First-principles data

[DFT (PBE)] Ta2O5 [Pmmn, #59], uniaxially strained by +1.5% along [010]: average volume per atom = 14.2 Å^3/atom; vs lab value: unstrained Ta2O5 (Pmmm): volume 12.73 Å³/atom (diffraction)
[DFT (PBE)] Ge3TiO8 [Cmmm, #65] (remark: doubtful): average volume per atom = 10.4 Å^3/atom
[DFT (r2SCAN)] BiHgBa [P63/mmc, #194], 1 GPa: average volume per atom = 34.6 Å^3/atom
[PET-OMAD-S+D3(BJ) (machine-learned potential)] Nb2AsP [Pc]: average volume per atom = 15.8 Å^3/atom
[PET-OMAD-S (machine-learned potential)] TaTiSi4 [P21/m, #11], biaxial ε∥ = +1%, (001) plane: average volume per atom = 14.4 Å^3/atom
[MACE-MPA-0 (machine-learned potential)] Si2CN4 [Aea2, #41], biaxial ε∥ = +2.4%, (001) plane: average volume per atom = 14.1 Å^3/atom
[DFT (PBEsol)] MoHf2CN2 [P3m1, #156], biaxial ε∥ = -1.5%, (0001) plane: average volume per atom = 10.9 Å^3/atom
[DFT (r2SCAN)] Ruddlesden-Popper SnSr2O4 [I4/mmm, #139], biaxial ε∥ = -0.8%, (110) plane: average volume per atom = 14.8 Å^3/atom
[AM05] NiCo3Si4 [R3, #146], uniaxially strained by -1.2% along [0001]: average volume per atom = 10.6 Å^3/atom
[DFT (LDA)] Ga2AsBr [P-6m2, #187]: average volume per atom = 28.6 Å^3/atom
[DFT (PBEsol)] SnTi2Pb3O9 [P4mm, #99], biaxial ε∥ = -1.5%, (001) plane: average volume per atom = 13.1 Å^3/atom
[DFT (PBE)] Pb5C3Ge2 [R3m, #160]: average volume per atom = 22.5 Å^3/atom
[PBE+D3] cubic InN: average volume per atom = 15.7 Å^3/atom; vs lab value: InN (P63mc): volume 15.39 Å³/atom (diffraction)
[DFT (LDA)] ZnCdSSe [P3m1, #156], 4 GPa: average volume per atom = 21.7 Å^3/atom
[DFT (PBEsol)] W3Ge2Si4 [Fmm2, #42], uniaxially strained by -1.2% along [010]: average volume per atom = 13.8 Å^3/atom
[SevenNet-0 (machine-learned potential)] FeCa3N3 [P63/m, #176], biaxial ε∥ = +1%, (0001) plane: average volume per atom = 16.2 Å^3/atom